We ran r²SCAN-L on Lu2Si2O7 (C2/m) and found that its calculated smallest direct gap is 4.913 eV. Experiment gives it an optical gap of 7.15 eV (10 K, exciton peak in synchrotron VUV luminescence excitation).
We ran SevenNet-l3i5 (machine-learned potential) on Ca2Sn3As (Cm, #8) and found that its volume per atom is 27.5 Å³ per atom.
When GaAl2P2Sb (I-4m2, #119) (+2% biaxial strain parallel to (001)) is calculated with r²SCAN, the strain component in the direction normal to (001) is -1.863 %.
When MgHg2Be2ZnS6 (Cm) is calculated with r²SCAN50 (remark: doubtful: it includes the strain energy of another functional's geometry), the mixing enthalpy with respect to Cm MgHg2Zn3S6 and Cm MgHg2Be3S6 is 4.045 meV/atom.